Simulation summary

formula & space group & case & theory & result & experiment \\
\hline
TeMoO6 & P4/mmm & - & SevenNet-0 (machine-learned potential) & wavenumber of the lowest-lying optical phonon at the Brillouin zone centre (negative if imaginary) -247.4 cm^-1 & - \\
Pb3ZrNb2O9 & Cmm2, no. 35 & - & MACE-MPA-0 (machine-learned potential) & wavenumber of the lowest-lying optical phonon at the Brillouin zone centre (negative if imaginary) 14.18 cm^-1 & - \\
Ta6VSiC4 & P-6m2, no. 187 & - & PET-OMat-S (machine-learned potential) & wavenumber of the lowest-lying optical phonon at the Brillouin zone centre (negative if imaginary) 39.95 cm^-1 & - \\
Bi3Te2S & P-3m1, no. 164 & under biaxial strain of -2.4% in the (0001) plane, other dimensions fixed & PBE+D3(BJ) & wavenumber of the lowest-lying optical phonon at the Brillouin zone centre (negative if imaginary) 22.29 cm^-1 & - \\
ordered Zr0.5Ti0.5O2 & I-4m2, no. 119 & - & r²SCAN & wavenumber of the lowest-lying optical phonon at the Brillouin zone centre (negative if imaginary) -153.2 cm^-1; average electronic part of the relative permittivity 5.081; orientationally averaged refractive index in the long-wavelength limit 2.254; linear birefringence (e-ray index minus o-ray index) -0.129 & Zr0.5Ti0.5O2 (Pbcn): refractive index 2.2 (film, at 500 nm) \\
TaCoCu & Cmcm, no. 63 & - & EAM (force field) & wavenumber of the lowest-lying optical phonon at the Brillouin zone centre (negative if imaginary) 56.23 cm^-1 & - \\
RuNiCl6 & - & sheet, -0.5% biaxial strain in its plane & MACE-MPA-0 (machine-learned potential) & wavenumber of the lowest-lying optical phonon at the Brillouin zone centre (negative if imaginary) 100.1 cm^-1 & - \\
wurtzite MgO & P63mc, no. 186 & (0001) in-plane biaxial strain of +0.75% & GGA-PBE & wavenumber of the lowest-lying optical phonon at the Brillouin zone centre (negative if imaginary) 193.7 cm^-1; average electronic part of the relative permittivity 2.989; orientationally averaged refractive index in the long-wavelength limit 1.729; linear birefringence (e-ray index minus o-ray index) 0.032 & unstrained MgO (Fm-3m): refractive index 1.736 (mean index); unstrained MgO (rocksalt, Fm-3m): electronic permittivity 2.95 (single crystal, 295 K, infrared reflectance) \\
cubic GaAs & - & -3% uniaxial deformation along [001], cell otherwise fixed & MACE-MPA-0 (machine-learned potential) & wavenumber of the lowest-lying optical phonon at the Brillouin zone centre (negative if imaginary) 255.7 cm^-1 & - \\
Sn3SSeTe & P3m1, no. 156 & - & SevenNet-l3i5 (machine-learned potential) & wavenumber of the lowest-lying optical phonon at the Brillouin zone centre (negative if imaginary) 43.57 cm^-1 & - \\
ThOs2Si2 & I4/mmm, no. 139 & - & GGA-PBEsol & wavenumber of the lowest-lying optical phonon at the Brillouin zone centre (negative if imaginary) 97.01 cm^-1 & - \\
Ti2NBr & P-6m2 & +2% biaxial strain in the (0001) plane & GGA-PBE & wavenumber of the lowest-lying optical phonon at the Brillouin zone centre (negative if imaginary) 137.6 cm^-1 & - \\
ordered InSe0.5S0.5 & - & freestanding sheet, +2.4% in-plane biaxial strain & GGA-PBEsol & wavenumber of the lowest-lying optical phonon at the Brillouin zone centre (negative if imaginary) 39.52 cm^-1 & - \\
tetragonal PbTiO3 & P4mm & - & GGA-PBEsol & wavenumber of the lowest-lying optical phonon at the Brillouin zone centre (negative if imaginary) 89.32 cm^-1; average electronic part of the relative permittivity 7.186; orientationally averaged refractive index in the long-wavelength limit 2.681; linear birefringence (e-ray index minus o-ray index) -0.109 & electronic permittivity 7 (300 K), refractive index 2.75 (tetragonal, at 589 nm) \\
AuCuI2 & P3m1, no. 156 & - & WC & wavenumber of the lowest-lying optical phonon at the Brillouin zone centre (negative if imaginary) 18.50 cm^-1 & - \\
wurtzite MgSe & P63mc & +5.4% shear strain between [0001] and [11-20] & GGA-PBEsol & wavenumber of the lowest-lying optical phonon at the Brillouin zone centre (negative if imaginary) 53.92 cm^-1; average electronic part of the relative permittivity 4.741; orientationally averaged refractive index in the long-wavelength limit 2.177 & unstrained MgSe (halite type, Fm-3m): refractive index 2.48 (at 589 nm); unstrained MgSe (rock-salt, Fm-3m): electronic permittivity 5.95 \\
Ti3AlN & Pm-3m, no. 221 & under 6 GPa & PBEsol+U & wavenumber of the lowest-lying optical phonon at the Brillouin zone centre (negative if imaginary) 175.3 cm^-1 & - \\
BaPd5 & P6/mmm & - & GGA-PBE & wavenumber of the lowest-lying optical phonon at the Brillouin zone centre (negative if imaginary) 58.56 cm^-1 & - \\
dhcp Al & P63/mmc, no. 194 & shear strain of +2.25% between the [1-100] and [11-20] directions & DFT-LDA & wavenumber of the lowest-lying optical phonon at the Brillouin zone centre (negative if imaginary) 81.30 cm^-1 & - \\
ordered Sc0.25In0.25Al0.5N & P3m1, no. 156 & under biaxial strain of -3% in the (10-10) plane, other dimensions fixed & GGA-PBEsol & wavenumber of the lowest-lying optical phonon at the Brillouin zone centre (negative if imaginary) 65.56 cm^-1; average electronic part of the relative permittivity 5.844; orientationally averaged refractive index in the long-wavelength limit 2.417 & - \\
RuNi5Cu2Al8 & Cmmm, no. 65 & - & PET-OMat-S (machine-learned potential) & wavenumber of the lowest-lying optical phonon at the Brillouin zone centre (negative if imaginary) 46.22 cm^-1 & - \\
rutile SnO2 & - & under biaxial strain of +1.5% in the (110) plane, other dimensions fixed & DFT-LDA & wavenumber of the lowest-lying optical phonon at the Brillouin zone centre (negative if imaginary) 72.35 cm^-1 & - \\
B2NP & R3m, no. 160 & (0001) in-plane biaxial strain of +2% & DFT-LDA & wavenumber of the lowest-lying optical phonon at the Brillouin zone centre (negative if imaginary) 291.4 cm^-1 & - \\
wurtzite BeS & P63mc, no. 186 & under 20 GPa & GGA-PBEsol & wavenumber of the lowest-lying optical phonon at the Brillouin zone centre (negative if imaginary) 141.2 cm^-1; average electronic part of the relative permittivity 5.766 & - \\
CdZn2O3 & P63mc, no. 186 & +2.4% uniaxial deformation along [0001], cell otherwise fixed & PET-OMAD-S (machine-learned potential) & wavenumber of the lowest-lying optical phonon at the Brillouin zone centre (negative if imaginary) 30.83 cm^-1 & - \\
MoTeBr & F-43m, no. 216 & - & SevenNet-l3i5 (machine-learned potential) & wavenumber of the lowest-lying optical phonon at the Brillouin zone centre (negative if imaginary) 11.55 cm^-1 & - \\
RhCuAl2 & P4/mmm & on the lattice of NiCuAl2 & GGA-PBEsol & wavenumber of the lowest-lying optical phonon at the Brillouin zone centre (negative if imaginary) 154.5 cm^-1 & - \\
wurtzite LiF & - & - & GGA-PBE & wavenumber of the lowest-lying optical phonon at the Brillouin zone centre (negative if imaginary) 146.2 cm^-1; average electronic part of the relative permittivity 1.843; orientationally averaged refractive index in the long-wavelength limit 1.357; linear birefringence (e-ray index minus o-ray index) 0.004 & LiF (Fm-3m): electronic permittivity 1.9 (table mostly at 300 K), refractive index 1.392 (at 632.8 nm) \\
ordered Sr0.5Ca0.5HfO3 & P4/mmm, no. 123 & in the unit cell of SrPbHf2O6 & SevenNet-0+D3(BJ) (machine-learned potential) & wavenumber of the lowest-lying optical phonon at the Brillouin zone centre (negative if imaginary) -129.2 cm^-1 & - \\
ordered W0.5Mo0.5O2 & P-6m2, no. 187 & - & DFT-LDA & wavenumber of the lowest-lying optical phonon at the Brillouin zone centre (negative if imaginary) 28.07 cm^-1 & - \\
zinc-blende InP & F-43m, no. 216 & (001) in-plane biaxial strain of +2% & PET-OMat-S+D3(BJ) (machine-learned potential) & wavenumber of the lowest-lying optical phonon at the Brillouin zone centre (negative if imaginary) 286.6 cm^-1 & - \\
NbMnCoAl & F-43m, no. 216 & under biaxial strain of -1.5% in the (001) plane, other dimensions fixed & MACE-MPA-0 (machine-learned potential) & wavenumber of the lowest-lying optical phonon at the Brillouin zone centre (negative if imaginary) 226.4 cm^-1 & - \\